First-principles data

With PBE0, we obtain for Cu2ZnSiSe2Te2 in #42 a calculated width of the largest electronic gap close to EF of 1.536 eV and a calculated highest occupied to lowest unoccupied eigenvalue gap of 1.536 eV.

Calculations on B5SbAs4 in #160 with DD-r²SCANH yield a calculated width of the largest electronic gap close to EF of 1.294 eV and a calculated highest occupied to lowest unoccupied eigenvalue gap of 1.294 eV.

With DFT-LDA, we obtain for the yttrium silver sulfide YAgS2 in #62 a calculated width of the largest electronic gap close to EF of 2.104 eV and a calculated highest occupied to lowest unoccupied eigenvalue gap of 2.104 eV.

Calculations on a neutral Se vacancy (site 1 of 6) in a sheet of Pt2SSe3 (36-atom cell) with HISS yield a calculated width of the largest electronic gap close to EF of 1.006 eV and a calculated highest occupied to lowest unoccupied eigenvalue gap of 1.006 eV.

With TASK, we obtain for the sodium silver zirconium selenide NaAg3ZrSe4 in #215 a calculated width of the largest electronic gap close to EF of 2.561 eV and a calculated highest occupied to lowest unoccupied eigenvalue gap of 2.561 eV.

Calculations on a neutral Te interstitial in Na2AcSbTe4 in P2/m (32-atom cell) with hybrid DFT (HSE06) yield a calculated width of the largest electronic gap close to EF of 0.966 eV and a calculated highest occupied to lowest unoccupied eigenvalue gap of 0.966 eV.

With hybrid DFT (HSE06), we obtain for Br replacing Se (Br_Se) in magnesium indium selenide MgIn2Se4 in #111 (1 of 16 replaced) a calculated width of the largest electronic gap close to EF of 1.810 eV and a calculated highest occupied to lowest unoccupied eigenvalue gap of 0.000 eV.

With B1WC, we obtain for Rb replacing Cs (Rb_Cs) in Cs2SbOF5 in #107 (1 of 8 replaced) a calculated width of the largest electronic gap close to EF of 4.951 eV and a calculated highest occupied to lowest unoccupied eigenvalue gap of 4.951 eV.

As measured, NiTiO3 (R-3) has an ordered moment of 2.3 μB (for Ni, neutron diffraction). Calculations on ilmenite-type NiTiO3 with HISS (remark: not the ground state) yield a calculated width of the largest electronic gap close to EF of 4.997 eV, a calculated highest occupied to lowest unoccupied eigenvalue gap of 4.997 eV and a highest spin moment of any atom of 1.767 Bohr magnetons.

In the lab, undoped ZnSiP2 (chalcopyrite, I-42d) shows a band gap of 2.17 eV. With DFT (PBEsol), we obtain for Ni replacing Zn (Ni_Zn) in chalcopyrite-type ZnSiP2 (1 of 8 replaced) (remark: doubtful: the moment doesn't fit the electron count, so bands are partly filled on this k-mesh) a calculated width of the largest electronic gap close to EF of 0.711 eV and a calculated highest occupied to lowest unoccupied eigenvalue gap of 0.000 eV.

With HSE06+D3(BJ), we obtain for the gallium sulfide GaS2 in #2 a calculated width of the largest electronic gap close to EF of 2.160 eV and a calculated highest occupied to lowest unoccupied eigenvalue gap of 2.160 eV.

Calculations on Cl replacing S (Cl_S) in Cu2InAlSSe3 in #1 (1 of 4 replaced) with hybrid DFT (HSE06) yield a calculated width of the largest electronic gap close to EF of 1.107 eV and a calculated highest occupied to lowest unoccupied eigenvalue gap of 0.000 eV.

Calculations on As substituting for S in LuSBr in Pmmn (1 in 8) with DD-r²SCANH (remark: doubtful) yield a calculated width of the largest electronic gap close to EF of 2.007 eV.

Calculations on half-Heusler TiPtGe in #216 with DD-PBE0 yield a calculated width of the largest electronic gap close to EF of 1.204 eV and a calculated highest occupied to lowest unoccupied eigenvalue gap of 1.204 eV.

With HISS, we obtain for InAl2NP2 in Imm2 a calculated width of the largest electronic gap close to EF of 2.210 eV and a calculated highest occupied to lowest unoccupied eigenvalue gap of 2.210 eV.

Calculations on CdCoC2O6 in #148 with hybrid DFT (HSE06) yield a calculated width of the largest electronic gap close to EF of 4.475 eV, a calculated highest occupied to lowest unoccupied eigenvalue gap of 4.475 eV and a highest spin moment of any atom of 2.731 Bohr magnetons.

When Ba2LaRuO6 (P-1) is measured, the ordered moment is 1.96 μB (powder, for Ru, neutron diffraction). Calculations on the barium lanthanum ruthenium oxide Ba2LaRuO6 in #148 with PBE0 (remark: not the ground state) yield a calculated width of the largest electronic gap close to EF of 2.998 eV, a calculated highest occupied to lowest unoccupied eigenvalue gap of 2.998 eV and a highest spin moment of any atom of 2.206 Bohr magnetons.

Calculations on As substituting for S (site 1 of 2) in GaSH in P1 (1 in 8) with DD-RSH-CAM yield a calculated width of the largest electronic gap close to EF of 1.669 eV, a calculated highest occupied to lowest unoccupied eigenvalue gap of 1.341 eV, a total magnetic moment per cell of 1 Bohr magnetons and a highest spin moment of any atom of 0.286 Bohr magnetons.

Calculations on a neutral S vacancy (site 4 of 4) in a sheet of W2MoS4Te2 (27-atom cell) with DFT (PBEsol) yield a calculated width of the largest electronic gap close to EF of 0.718 eV and a calculated highest occupied to lowest unoccupied eigenvalue gap of 0.718 eV.

With evGW@r²SCAN, we obtain for a neutral Se vacancy (V_Se) (next to 1 In) in yttrium indium selenide YInSe3 in #156 (35-atom host supercell) a calculated width of the largest electronic gap close to EF of 2.359 eV and a calculated highest occupied to lowest unoccupied eigenvalue gap of 2.359 eV.

With GW (G0W0 from r²SCAN), we obtain for the copper zinc aluminum sulfide CuZn2AlS4 in #121 a calculated width of the largest electronic gap close to EF of 2.752 eV and a calculated highest occupied to lowest unoccupied eigenvalue gap of 2.752 eV.

In experiments on undoped AgAlTe2 (chalcopyrite, I-42d), the band gap is 2.27 eV (direct). With hybrid DFT (HSE06), we obtain for Mo replacing Ag (Mo_Ag) in chalcopyrite AgAlTe2 (1 of 8 replaced) a calculated width of the largest electronic gap close to EF of 1.154 eV, a calculated highest occupied to lowest unoccupied eigenvalue gap of 1.154 eV, a total magnetic moment per cell of 5 Bohr magnetons and a highest spin moment of any atom of 3.610 Bohr magnetons.

Calculations on P replacing S (P_S) (site 5 of 5) in Sr2B2S5 in #1 (1 of 20 replaced) with r²SCAN+D3(BJ) yield a calculated width of the largest electronic gap close to EF of 1.413 eV and a calculated highest occupied to lowest unoccupied eigenvalue gap of 1.413 eV.

Calculations on Nb substituting for U in Na4UO5 in I4/m (1 in 4) with DD-RSH-CAM yield a calculated width of the largest electronic gap close to EF of 3.573 eV, a calculated highest occupied to lowest unoccupied eigenvalue gap of 2.476 eV, a total magnetic moment per cell of 1 Bohr magnetons and a highest spin moment of any atom of 0.299 Bohr magnetons.

Calculations on a neutral Y vacancy (V_Y) (9-fold site) in yttrium iodide Y2I3 in #12 (30-atom host supercell) with HSEsol yield a calculated width of the largest electronic gap close to EF of 0.356 eV, a calculated highest occupied to lowest unoccupied eigenvalue gap of 0.247 eV, a total magnetic moment per cell of 3 Bohr magnetons and a highest spin moment of any atom of 0.570 Bohr magnetons.

Measurements on Sr2CrNbO6 (Fm-3m) find a band gap of 2.36 eV (diffuse reflectance). Calculations on the strontium chromium niobium oxide Sr2CrNbO6 in #12 with DD-RSH-CAM (remark: not the ground state) yield a calculated width of the largest electronic gap close to EF of 4.906 eV, a calculated highest occupied to lowest unoccupied eigenvalue gap of 4.906 eV and a highest spin moment of any atom of 2.628 Bohr magnetons.

With DD-RSH-CAM, we obtain for Pt replacing vanadium (Pt_V) in tetragonal zircon BiVO4 (1 of 6 replaced) (remark: doubtful) a calculated width of the largest electronic gap close to EF of 1.685 eV.

In experiments on undoped SnSe2 (trigonal, P-3m1), the band gap is 0.97 eV (indirect). With PBE0, we obtain for Si replacing Se (Si_Se) in CdI2-type SnSe2 (1 of 18 replaced) a calculated width of the largest electronic gap close to EF of 1.182 eV and a calculated highest occupied to lowest unoccupied eigenvalue gap of 1.182 eV.

Measurements on undoped Ba5Nb4O15 (P-3m1) find a band gap of 3.78 eV (powder, diffuse reflectance). With TASK, we obtain for Cd replacing Nb (Cd_Nb) (3-fold site) in hexagonal perovskite Ba5Nb4O15 (1 of 4 replaced) a calculated width of the largest electronic gap close to EF of 1.564 eV and a calculated highest occupied to lowest unoccupied eigenvalue gap of 0.877 eV.

Calculations on the yttrium thallium gallium iodide YTl2GaI6 in #146 with vdW-DF-cx yield a calculated width of the largest electronic gap close to EF of 2.475 eV and a calculated highest occupied to lowest unoccupied eigenvalue gap of 2.475 eV.

With hybrid DFT (HSE06), we obtain for Br replacing N (Br_N) in Ge2N2O in #36 (1 of 16 replaced) a calculated width of the largest electronic gap close to EF of 2.353 eV and a calculated highest occupied to lowest unoccupied eigenvalue gap of 2.353 eV.

Calculations on 3R-CuAlO2 with hybrid DFT (HSE06) yield a calculated width of the largest electronic gap close to EF of 3.478 eV and a calculated highest occupied to lowest unoccupied eigenvalue gap of 3.478 eV.